First-principles data

HfTl2Br6 in P2_1/c
functional: r2SCAN+rVV10
reaction energy for loss of bromine as a solid: 2.01 eV atom⁻¹
mass fraction released as Br in the first step: 37.5 %

Na3TmPb2Bi2 in Fmmm
functional: DFT (PBE)
heat of formation: -0.31 eV atom⁻¹

SnCl2F2 in Cmce
functional: r2SCAN+rVV10
bulk modulus B: 16 GPa

1T-ZrS2
functional: DFT (r2SCAN)
density: 3.59 g/cm³
energy above the convex hull of competing phases: -62 meV per atom
cohesion energy: 5.66 eV atom⁻¹
experimental value: density = 3.87 g/cm³ (hexagonal), cohesive energy = 5.98 eV per atom (heats of formation)

NS2F10As in P1
functional: r2SCAN+D4
density: 2.80 g/cm³

HfBa2O4 in I4/mmm
functional: hybrid DFT (HSE06)
calculated smallest direct gap: 5.07 eV
calculated band-gap energy (incl. SOC): 4.85 eV
density: 7.36 g/cm³
energy above the convex hull of competing phases: -11 meV per atom

HgCsPO4 in I-4
functional: DFT (PBE)
density: 5.18 g/cm³
energy above the convex hull of competing phases: 36 meV per atom
cohesion energy: 4.07 eV atom⁻¹

EuCdBi2 in I4/mmm
functional: DFT (r2SCAN)
total magnetic moment per atom: 0.00 μB/atom

RbF in R3m
functional: r2SCAN+rVV10
density: 4.00 g/cm³
cohesion energy: 3.75 eV atom⁻¹
experimental value: RbF (Fm-3m): cohesive energy = 717 kJ/mol (heats of formation); RbF (NaCl structure, Fm-3m): density = 3.8665 g/cm³

MnPt6Zn in Fm-3m
functional: DFT (r2SCAN)
total magnetic moment per atom: 0.00 μB/atom

NbNa3Se4 in I-43m
functional: DFT (PBE)
calculated smallest direct gap: 1.29 eV

MnCeC in P4_2/mmc
functional: DFT (r2SCAN)
largest atomic magnetic moment: 2.85 μ_B
magnetic polarization J: 0.00 T
spin polarization ratio at the Fermi energy (absolute value): 0.0 %

Th6Mn23-type Co23Hf6
functional: DFT (r2SCAN)
largest atomic magnetic moment: 2.15 μ_B
magnetic polarization J: 1.05 T
spin polarization ratio at the Fermi energy (absolute value): 29 %
energy of the lowest non-ferromagnetic order relative to the ferromagnetic state: 53 meV per magnetic atom
experimental value: saturation moment per atom = 0.523 μB (Th6Mn23 type)

NaGe2N3 in Cm
functional: DD-r2SCANH with spin-orbit coupling
calculated energy gap: 4.10 eV

SbAsO3 in P2_1/c, orbitals: As O Sb
functional: r2SCAN+D4
Sb p-orbital character of the VBM in the freestanding monolayer: 14 %
As s contribution to the monolayer conduction band minimum: 1 %
proportion of arsenic p states at the bottom of the conduction band of a free-standing single layer: 21 %
O s contribution to the monolayer conduction band minimum: 12 %
proportion of oxygen p states at the bottom of the conduction band of a free-standing single layer: 11 %
Sb s contribution to the monolayer conduction band minimum: 0.0 %

Be2MgCl6 in P-4n2
functional: DFT (PBE)
volume: 26.9 Å^3/atom

V4O5F in C2
functional: r2SCAN+U
calculated smallest direct gap: 0.65 eV

Nb2Br7Cl in Cc
functional: r2SCAN+D4
heat of formation: -1.09 eV atom⁻¹

TaFeO4 in Cmmm
functional: r2SCAN+U
heat of formation: -2.56 eV atom⁻¹

Sr2NH2(NH2) in Imm2
functional: DFT (r2SCAN)
electronic contribution to the dielectric constant from r2SCAN: 3.33

U3CS in Cm
functional: DFT (r2SCAN)
calculated energy gap: 0.00 eV

CdNaCl3 in R-3m
functional: HSE06+D3
calculated smallest direct gap: 4.72 eV
density: 3.08 g/cm³
energy above the convex hull of competing phases: 81 meV per atom

NdCuGa3 in I4mm
functional: DFT (r2SCAN)
volume: 18.4 Å^3/atom
experimental value: volume = 18.39 Å³/atom (293 K, diffraction)

ThAu2Si2 in I4/mmm
functional: DFT (PBE)
heat of formation: -0.56 eV atom⁻¹

LuHTe in P-6m2
functional: DFT (PBE)
volume: 18.4 Å^3/atom

HfNI in R-3m
functional: r2SCAN+D4
heat of formation: -1.64 eV atom⁻¹

Zn3Tl2Se4 in Ibam
functional: DFT (r2SCAN)
total magnetic moment per atom: 0.00 μB/atom

TiKF3 in C2/m
functional: r2SCAN+U
density: 3.23 g/cm³
energy above the convex hull of competing phases: 36 meV per atom

NpCaF6 in P-6m2
functional: DFT (r2SCAN)
remark: the magnetic order is undecided
total magnetic moment per atom: 0.38 μB/atom

AgKS in Pnma
functional: HSEsol
calculated energy gap: 3.17 eV

Y2NiCoO6 in P21/c
functional: r2SCAN+U
volume: 10.7 Å^3/atom

Sc2Ni3GeSi4 in Ibam
functional: DFT (r2SCAN)
total magnetic moment per atom: 0.00 μB/atom